First-principles data

compound; symmetry; system; measured; theory; remark; result
zinc-blende aluminum monophosphide; -; -3% biaxial strain in the (110) plane; unstrained AlP (F-43m): zone-centre TO phonon 54.6 meV (300 K); DFT-PBEsol; without LO-TO splitting; maximum zone-center phonon frequency (no LO-TO splitting) 458 1/cm
platinum cobalt nickel silicide (PtCoNi2Si8); P4mm, no. 99; -; -; PET-OMat-S (machine-learned potential); -; enthalpy of formation -0.4 eV atom⁻¹
tantalum rhenium silicide (TaReSi); Ima2, no. 46; +0.5% biaxial strain in the (100) plane; -; PET-MAD-S 1.6 (machine-learned potential); -; atomic volume 15 A^3/atom
PtSiCSn; R3m; at 4 GPa; -; rev-vdW-DF2; -; softest optical mode frequency at q = 0 (negative if unstable) 89.12 1/cm
Nb3AsP2; Imm2, no. 44; -2% uniaxial strain along [100]; -; DFT-PBE; -; computed energy gap 0.0 eV
potassium hexabromotellurate(IV); Fm-3m, no. 225; at 2 GPa; -; DFT (LDA); -; electron effective mass m* 0.26 m_e
Zr2FeB2; P4/mbm; -; -; WC; -; "N(E) within ~0.2 eV of EF 0.380 states/eV per atom; near-EF spin polarization -0.84 %; maximum site-projected spin moment 0.426 μ_B"
bismuth ruthenium iron oxide (BiRuFe2O6); R3, no. 146; at 5 GPa; -; SCAN; not the ground state; "N(E) within ~0.2 eV of EF 0.321 states/eV per atom; near-EF spin polarization -99.93 %; maximum site-projected spin moment 3.902 μ_B"
tin cadmium oxide (Sn5Cd3O8); Cm, no. 8; -; -; rVV10; -; computed minimum vertical band gap 0.632 eV
Hf4SSe7; P3m1; +2% biaxial strain in the (0001) plane; -; rev-vdW-DF2; -; atomic volume 26 A^3/atom
cubic strontium titanium oxide; Pm-3m, no. 221; -; band gap 3.2 eV (bulk); GW (G₀W₀@LDA); -; computed energy gap 3.5 eV
Cd6SSe2Te3; P3m1, no. 156; -; -; GLLB-SC; -; electron effective mass m* 0.10 m_e
B11 TiAg; -; +1.5% biaxial strain in the (001) plane; -; DFT-PBE; doubtful; average vF 2.799 10⁵ m/s
hexagonal barium zirconium selenide; P6_3/mmc, no. 194; at 1 GPa; -; MACE-MPA-0 (machine-learned potential); -; softest optical mode frequency at q = 0 (negative if unstable) -41.93 1/cm
cubic double perovskite Sr2ZnMoO6; -; +1% uniaxial strain along [001]; -; DFT (LDA); -; "strain energy per atom 0.590 meV/atom; tension-positive uniaxial stress 1.684 GPa"
gold; C2/m, no. 12; -; Au (Fm-3m): volume 16.96 Å³/atom (diffraction); DFT (LDA); doubtful; atomic volume 17 A^3/atom
Rb2Mg8YLuSb8; C2/m, no. 12; -2% biaxial strain in the (001) plane; -; r2SCAN0; -; computed energy gap 1.5 eV
lutetium nickel silicide (LuNi2Si2); I4/mmm, no. 139; -; -; MACE-MPA-0 (machine-learned potential); -; enthalpy of formation -0.8 eV atom⁻¹
WSSe; Cm; -; -; PBE+D3(BJ); doubtful; electron effective mass m* 0.51 m_e
TiOsP; P-62m; -2% biaxial strain in the (10-10) plane; -; DFT-r2SCAN; -; "strain energy per atom 16.49 meV/atom; half-trace of the in-plane stress tensor (compression negative) -9.660 GPa"
intermetallic TaWRu3Co3; P4mm, no. 99; -1.5% biaxial strain in the (001) plane; -; DFT-r2SCAN; -; computed energy gap 0.0 eV
lanthanum yttrium aluminum oxide (LaYAl2O6); P4/mmm, no. 123; -; -; DFT-PBEsol; -; computed minimum vertical band gap 3.435 eV
Cd2SeTe; P3m1; -; -; DFT (LDA); -; "shear modulus (VRH average) 14.78 GPa; Young's modulus (Voigt–Reuss–Hill average) 40.31 GPa; C11 69.80 GPa; C12 41.62 GPa; C13 34.92 GPa; C33 82.36 GPa"
PtZrSnSe6; -; sheet; -; HSEsol; -; ionization potential 6.2 eV